Simulation summary

1. (010) PbMgS2 surface [No. 59], 8.5 Å thick film: GGA-PBE electron affinity χ 3.20 eV
2. (010) ordered AlAs0.25Sb0.75 surface [No. 8], 8.6 Å thick film: TPSS ionization energy 5.02 eV
3. gamma-InSe [R3m], sheet, 1 layer: rev-vdW-DF2 calculated E_gap 1.55 eV; vs measured: InSe (gamma, layered, R3m): optical gap 1.9 eV (few layers, 2 layers, photoluminescence)
4. ordered Hf0.5Zr0.5I4 [No. 3]: GGA-PBE (remark: doubtful: it includes the strain energy of another functional's geometry) energy relative to the composition-weighted average of HfI4 and ZrI4 in their P2/c forms -1.533 meV/atom
5. CdSiCS [P3m1], (11-20) surface, 8.3 Å film: GGA-PBEsol calculated minimum direct band gap 0.886 eV
6. Ni2CoCl5Br [No. 8]: rev-vdW-DF2 mean nearest-neighbour (NN) distance of nickel for a coordination number of 6 2.402 Å, mean nearest-neighbour (NN) distance of cobalt for a coordination number of 6 2.456 Å
7. ordered SnS1.75Te0.25 [No. 160], substitutional Bi impurity at the Sn site (BiSn) (next to 6 S), substitution level 1/8: GGA-PBEsol a-axis lattice constant 7.487 Å, c lattice constant 18.29 Å, average distance from the dopant site to its 6 nearest neighbors 2.777 Å, relative change in volume per atom 1.385 %
8. Lu2Zn17 [R-3m], Ga substituting for Zn (10-fold site), 1 in 34: GGA-PBEsol density of states N(E) averaged over approximately EF ± 0.4 eV 0.216 states/eV per atom